According to DFT-HSE06, KLa₂Ga₃Ge₅As₄O₂ in P2/m has a volume of 22.8 Å³ per atom.
According to DFT-r2SCAN, ScMg₉N₂ in R3m has a volume of 18.8 Å³ per atom.
At the DFT-r2SCAN level, Tm₇S₉ in R3̄ shows a volume of 22.4 Å³ per atom.
According to DFT-HSE06, La₄Sn₃ in I4̄3d has a volume of 33.9 Å³ per atom.
At the DFT-PBEsol level, tetragonal CrB in I41/amd shows a volume of 8.1 Å³ per atom. Measurements on CrB (Cmcm) find a volume of 8.50 Å³/atom (diffraction).
According to DFT-HSE06, MgIn3GeP5 in C2221 has a volume of 24.2 Å³ per atom.
According to r²SCANh, Ti₇Ta₄O₂₄ in Pmmm has a volume of 11.0 Å³ per atom.
According to r²SCAN+D4, Te₂SO₇ in Pmn2₁ has a volume of 14.4 Å³ per atom. Experimentally, it has a volume of 14.33 Å³/atom (diffraction).
According to DFT-r2SCAN, LiSr₄CeCd₄As₇ in R3m has a volume of 26.2 Å³ per atom.
At the DFT-r2SCAN level, CuNiSe₂ in P3̄m1 shows a volume of 16.4 Å³ per atom.
At the r²SCANh level, NbVO₄ in P2₁2₁2 shows a volume of 10.9 Å³ per atom.
According to r²SCAN+rVV10, TeSe₂ in P1̄ has a volume of 28.4 Å³ per atom.
At the DFT-r2SCAN level, TlAsS₂ in P1̄ shows a volume of 27.6 Å³ per atom. In experiments on TlAsS2 (P21/c), the volume is 25.86 Å³/atom (diffraction).
According to DFT-r2SCAN, Si₁₃As₉ in P2/m has a volume of 26.0 Å³ per atom.
At the DFT-r2SCAN level, Hf4ZrAl3C7 in P63/mmc shows a volume of 12.1 Å³ per atom.
At the DFT-HSE06 level, monoclinic barium carbonate in P2₁/m shows a volume of 15.9 Å³ per atom. As measured, BaCO3 (Pnma) has a volume of 15.19 Å³/atom (diffraction).
At the DFT-r2SCAN level, silicon carbide in P4₂/mnm shows a volume of 10.7 Å³ per atom. Measurements on SiC (R3m) find a volume of 10.34 Å³/atom (diffraction).
According to r²SCAN+D4, mercuric oxide in P6₃/mmc has a volume of 16.8 Å³ per atom. In experiments on HgO (Imm2), the volume is 16.13 Å³/atom (diffraction).
At the DFT-r2SCAN level, BSb₃N in P321 shows a volume of 23.8 Å³ per atom.
At the DFT-r2SCAN level, Ni₇Zn in Fm3̄m shows a volume of 10.7 Å³ per atom.
According to DFT-r2SCAN, Sc₄TiN₄ in I4/m has a volume of 12.3 Å³ per atom.
At the DFT-r2SCAN level, TiTcRuZn in F4̄3m shows a volume of 14.1 Å³ per atom.
According to vdW-DF3-opt2, SnMo₂O₈ in C2/m has a volume of 14.0 Å³ per atom.
At the r²SCAN+rVV10 level, ordered Sr₀.₁₂₅Ca₀.₈₇₅SbS₂F in P1 shows a volume of 21.2 Å³ per atom.